Computed values

1. Ca2PdPt2 (No. 71): DFT-r2SCAN superconducting Tc for a Coulomb pseudopotential of 0.10 0.00 K, superconducting Tc for a Coulomb pseudopotential of 0.16 0.00 K
2. Ca2Cr2O7 (No. 2): r²SCAN+U (remark: without LO-TO splitting) top zone-centre optical mode 923 cm⁻¹
3. NaInGe2O6 (No. 15): DFT-r2SCAN phonon free energy at 50 K 69 meV per atom, phonon free energy at 100 K 67 meV per atom, phonon free energy at 200 K 58 meV per atom, phonon free energy at 298 K 40 meV per atom, phonon free energy at 600 K -48 meV per atom, phonon free energy at 1000 K -220 meV per atom
4. CoMo2S4 (No. 15): DFT-r2SCAN V/N 16.1 A^3/atom; vs observed: CoMo2S4 (Cc): volume = 15.81 Å³/atom (diffraction)
5. Mg6In2N (Fm-3m): DFT-r2SCAN ρ(300 K) 15.0 micro-ohm cm
6. SrCa2S3 (No. 71): DFT-HSE06 clamped-ion dielectric permittivity ε(∞) 4.36, index of refraction (n) 2.09, birefringence magnitude 0.001, reflectance in the transparent region below the gap 0.124, electronic dipole polarizability 18.6 Å³ per formula unit
7. CuInSnS4 (No. 74): DFT-r2SCAN phonon free energy at 50 K 36 meV per atom, phonon free energy at 100 K 33 meV per atom, phonon free energy at 200 K 16 meV per atom, phonon free energy at 298 K -12 meV per atom, phonon free energy at 600 K -137 meV per atom, phonon free energy at 1000 K -363 meV per atom
8. Sr2CaBiN (No. 123), at 300 kelvin: r²SCAN+rVV10 lattice contribution to the thermal conductivity along a within one grain of size 100 nm 2.6 W m⁻¹ K⁻¹, phonon thermal conductivity in the b direction inside one 100 nm grain 2.6 W m⁻¹ K⁻¹, κL ∥ c (within one 100 nm grain) 3.1 W m⁻¹ K⁻¹
9. ordered Mg0.75Cd0.25Te (No. 215), at 300 kelvin: r²SCAN+rVV10 50% quantile of the κL-weighted phonon frequency distribution 26 cm⁻¹, 90% quantile of the κL-weighted phonon frequency distribution 67 cm⁻¹
10. MgAl2Se2S2 (No. 166): r²SCAN and r²SCAN+rVV10 clamped-ion dielectric permittivity ε(∞) 4.86, lattice contribution to the permittivity ε_latt 3.07, index of refraction (n) 2.21, birefringence magnitude 0.094, reflectance in the transparent region below the gap 0.141, electronic dipole polarizability 21.1 Å³ per formula unit
11. Cu2Ge2AsP3 (No. 5), at 600 kelvin: DFT-r2SCAN percentage ratio of third-order to harmonic forces under classical thermal sampling 29, Γ_4ph as a percentage of Γ_total for heat-carrying phonons 17, off-diagonal contribution to lattice thermal conductivity in percent 2
12. Cs2CO3 (P21/c): DFT-r2SCAN electron Fröhlich coupling constant 5.12, polaron binding energy for electrons 143 meV, effective mass of the electron polaron 2.3 m_e, Fröhlich electron-phonon coupling parameter for holes 29.1, average LO phonon energy 26 meV
13. ordered AlSb0.5As0.5 (No. 122): r²SCAN+SOC ratio of electrical conductivity to relaxation time at 900 K without doping 0.0013 ×10¹⁸ per Ω m s
14. L12 LuAl3 (Pm-3m): HSE06+SOC intrinsic carrier density at 300 K 5.8e+21 per cm³, intrinsic carrier density at 600 K 5.8e+21 per cm³, intrinsic carrier density at 900 K 5.8e+21 per cm³
15. K2TiF6 (P-3m1), holes: r²SCAN+SOC (remark: The holes are so heavy that they may hop rather than move in bands, which the calculation assumes) absolute Seebeck coefficient S(T = 300 K) at doping level N = 1e+18 cm⁻³ 865 uV/K, absolute Seebeck coefficient S(T = 300 K) at doping level N = 1e+19 cm⁻³ 667 uV/K, absolute Seebeck coefficient S(T = 300 K) at doping level N = 1e+20 cm⁻³ 468 uV/K, absolute Seebeck coefficient S(T = 300 K) at doping level N = 1e+21 cm⁻³ 270 uV/K
16. Lu(SeO3)Cl (No. 62): DFT-r2SCAN specific heat at constant volume at 298 K 0.356 kJ/(kg K)